{"formula": "InAlAsSb", "sg": "No. 115", "xc": "GGA-PBEsol", "formation energy [eV/atom]": -0.2}
{"formula": "ordered Mg₀.₅Zn₀.₅O", "sg": "No. 129", "case": "at 4.5 GPa", "xc": "r²SCAN", "volume [Å³/atom]": 9}
{"formula": "Cu₂ZnSiSe₂Te₂", "sg": "No. 42", "xc": "r²SCAN", "formation energy [eV/atom]": -0.3}
{"formula": "Na₃Sr₃Zn₃BiAs₂", "sg": "No. 44", "xc": "r²SCANh+SOC", "volume [Å³/atom]": 27}
{"formula": "LaGd₂Pb₉", "sg": "No. 164", "xc": "SevenNet-l3i5 (machine-learned potential)", "transverse speed of sound in a polycrystal [km/s]": 0.833, "elastic Debye temperature [K]": 90.58}
{"formula": "IrSnTe", "sg": "No. 14", "case": "-4.5% biaxial strain in the (001) plane", "xc": "r²SCAN", "remark": "doubtful: the gap is so narrow that the bands may be crossed or inverted", "theoretical smallest direct gap [eV]": 0.696}
{"formula": "copper aluminium ditelluride (CuAlTe₂)", "sg": "No. 6", "case": "at 1 GPa", "xc": "r²SCAN+D3(BJ)", "lowest optical phonon at the zone centre (negative if imaginary) [cm⁻¹]": 25.62}
{"formula": "BaPtSi₃", "sg": "No. 107", "xc": "HSE06", "theoretical band gap [eV]": 0.0, "lab value": "band gap = 0 eV (a metal, no gap)"}
{"formula": "Cs₂AgRhF₆", "sg": "No. 225", "xc": "SevenNet-0 (machine-learned potential)", "formation energy [eV/atom]": -2.0}
{"formula": "dititanium monoxide (Ti₂O)", "sg": "No. 136", "xc": "GGA-PBEsol", "formation energy [eV/atom]": -1.9}
{"formula": "HfAgPtPd", "sg": "No. 47", "xc": "rSCAN", "remark": "doubtful: it includes the strain energy of another functional's geometry", "formation energy [eV/atom]": -0.6}
{"formula": "MgGeBi₂", "sg": "No. 122", "xc": "rev-vdW-DF2", "remark": "doubtful: it includes the strain energy of another functional's geometry", "formation energy [eV/atom]": 0.1}